Task: estimate the PBE+D3 result for a neutral Se vacancy (next to 3 Cd and 1 Mg) in MgCdSe2 in R3m (28-atom cell, from the pure elements) (remark: doubtful: it includes the strain energy of another functional's geometry).
Answer: energy of formation 2.8 eV

Task: estimate the GGA-PBEsol result for α-Fe.
Answer: DOS within ~0.2 eV of E<sub>F</sub> 0.948 states/eV per atom, ⟨v<sub>F</sub>⟩ 4.168 10⁵ m/s, DOS spin polarization near E<sub>F</sub> 44.40 % and maximum local spin moment 2.071 Bohr magnetons
In the lab, it shows an ordered moment of 2.2 μB (for Fe, neutron scattering).

Task: estimate the GGA-PBE result for GaHg (001) in #198 (film 5.7 angstroms in thickness).
Answer: calculated bandgap 0.0 eV

Q: What does GGA-PBE give for Cd<sub>3</sub>AlGaSnO<sub>8</sub> in #8?
A: The formation enthalpy is -1.6 eV atom⁻¹.

Task: estimate the SevenNet-0 (machine-learned potential) result for the neutral F interstitial (F<sub>i</sub>) in wurtzite ZnS in #186 (supercell size: 36 atoms, chemical potential limit: Zn-rich).
Answer: energy of formation -1.6 eV

Q: What does optB88-vdW give for N substituting for Se in MoSeTe in P-6m2 (1 in 8) (remark: doubtful: the moment doesn't fit the electron count, so bands are partly filled on this k-mesh)?
A: The net spin magnetisation per cell is 0.708 Bohr magnetons and the maximum local spin moment is 0.146 Bohr magnetons.

Task: estimate the GGA-PBEsol result for a 2D sheet of HfSSe.
Answer: valence band maximum below the vacuum level 5.6 eV

Q: What does GGA-PBEsol give for NbAs<sub>2</sub> (100) in #12 (film 4.1 angstroms in thickness)?
A: The E<sub>vac</sub> − E<sub>F</sub> is 5.1 eV.